Crystal  Symmetry  System  Method  Remark  Result  experiment
C$_{6}$H$_{6}$AlIO$_{2}$  P$\bar{1}$  -  PBEsol+D3  -  calculated smallest valence-to-conduction band gap at the same k-point 3.103 eV  -
GaAsO4  C2221  -  HSE  -  calculated smallest valence-to-conduction band gap at the same k-point 5.430 eV  -
Cd$_{2}$Hg$_{4}$Se$_{3}$S$_{3}$  P1  (010)-plane biaxial strain: -1%  HSE  -  calculated smallest valence-to-conduction band gap at the same k-point 0.650 eV; strain energy 1.667 meV per atom; half-trace of the in-plane stress tensor (compression negative) -0.880 GPa  -
C$_{4}$H$_{12}$F$_{4}$O$_{2}$Te$_{2}$Ge$_{2}$  P$\bar{1}$  at 4.5 gigapascals  r²SCAN+rVV10  -  calculated smallest valence-to-conduction band gap at the same k-point 3.520 eV  -
AgGaS2  P3m1  -3% uniaxial strain along [11-20]  HISS  -  calculated smallest valence-to-conduction band gap at the same k-point 2.232 eV; hole conductivity effective mass (directional harmonic mean) 0.692 mₑ  unstrained AgGaS2 (I-42d): band gap 2.7 eV (77 K, photoluminescence excitation)
C$_{8}$H$_{5}$ClN$_{4}$  P$\bar{1}$  +1% equibiaxial strain in (001), other strain components zero  rVV10  -  calculated smallest valence-to-conduction band gap at the same k-point 2.620 eV  -
SrZrO$_{3}$  Cmcm  at 7.5 gigapascals  HLE17  -  calculated smallest valence-to-conduction band gap at the same k-point 4.094 eV  -
C8H18N2Te4  C2/m  +0.75% biaxial strain in the (100) plane  r²SCAN+D3(BJ)  -  calculated smallest valence-to-conduction band gap at the same k-point 1.234 eV  -
Pb$_{3}$SnS$_{4}$  C2/c  uniaxial strain ∥ [001]: -0.5%  HSE03  -  calculated smallest valence-to-conduction band gap at the same k-point 0.344 eV  -
C$_{3}$H$_{12}$AlN  R3m  at 3 gigapascals  SCAN+rVV10  -  calculated smallest valence-to-conduction band gap at the same k-point 5.911 eV  -
Zn$_{2}$GeSiAs$_{4}$  I$\bar{4}$2m  -  mBEEF  -  calculated smallest valence-to-conduction band gap at the same k-point 0.253 eV  -
AgGaP$_{2}$Se$_{6}$  P$\bar{3}$1c  (0001)-plane biaxial strain: +1%  SG4  -  calculated smallest valence-to-conduction band gap at the same k-point 0.635 eV  unstrained AgGaP2Se6 (α, orthorhombic, Pbca): band gap 2.6 eV
Pb$_{4}$ZnSeTe$_{4}$  Cm  -  GGA-PBEsol  doubtful: the gap is so narrow that the bands may be crossed or inverted  calculated smallest valence-to-conduction band gap at the same k-point 0.698 eV  -
hexagonal La$_{2}$O$_{3}$  P$\bar{3}$m1  strained +3.6% in shear between [0001] and [1$\bar{1}$00]  DD-PBE0  -  calculated smallest valence-to-conduction band gap at the same k-point 5.818 eV  La2O3 (C-form, Ia-3): optical gap 5.6 eV (film, onset of strong absorption, UV absorption edge)
NaZn$_{4}$As$_{3}$  R$\bar{3}$m  +1.6% strain along the [11$\bar{2}$0] axis, no transverse cell relaxation  r²SCAN  -  calculated smallest valence-to-conduction band gap at the same k-point 0.360 eV  -
InAl$_{3}$S$_{4}$  P6$_{3}$mc  -  TASK  -  calculated smallest valence-to-conduction band gap at the same k-point 3.292 eV  -
Y2ScAlN4  C2/m  +2% uniaxial strain along [010], other dimensions held  HSE  -  calculated smallest valence-to-conduction band gap at the same k-point 2.383 eV  -
CdSiP2  I-42d  -1.5% biaxial strain in the (001) plane  RS-DDH  -  calculated smallest valence-to-conduction band gap at the same k-point 2.090 eV  unstrained CdSiP2 (chalcopyrite, I-42d): smallest direct gap 2.71 eV (90 K, thermoreflectance)
KBiF6  R-3  -  GGA-PBEsol  -  calculated smallest valence-to-conduction band gap at the same k-point 3.048 eV  -
SnHg$_{3}$S$_{4}$  P$\bar{4}$3m  (001)-plane biaxial strain: +2%  evGW0@PBEsol  -  calculated smallest valence-to-conduction band gap at the same k-point 1.540 eV  -
Sb$_{2}$S$_{3}$  R$\bar{3}$c  at 1.5 gigapascals  HSE  -  calculated smallest valence-to-conduction band gap at the same k-point 1.619 eV; median energy of optical excitations 4.525 eV  Sb2S3 (Pnma) at ambient pressure: smallest direct gap 1.72 eV (single crystal, direct, optical absorption)
Mg2PbZnSe4  Pm  -  HSE  -  calculated smallest valence-to-conduction band gap at the same k-point 2.352 eV; median energy of optical excitations 5.783 eV  -
Sn$_{3}$PtS$_{3}$Se$_{5}$  P3m1  -  HSE  -  calculated smallest valence-to-conduction band gap at the same k-point 1.630 eV  -
CdZnTe2  Pm  -  optPBE-vdW  -  calculated smallest valence-to-conduction band gap at the same k-point 0.796 eV  -